Computed values

According to RPBE, covellite CuS in P63/mmc (remark: without LO-TO splitting) has a highest phonon wavenumber at q = 0 (without LO–TO splitting) of 418 cm-1. As measured, CuS (P63/mmc) has a highest zone-centre phonon of 475 cm⁻¹ (film, Raman spectroscopy). According to BEEF-vdW, rock-salt LiBr in Fm-3m (remark: without LO-TO splitting) has a highest phonon wavenumber at q = 0 (without LO–TO splitting) of 141 cm-1. When LiBr (Fm-3m) is measured, the highest zone-centre phonon is 170 cm⁻¹ (film, far-infrared transmission).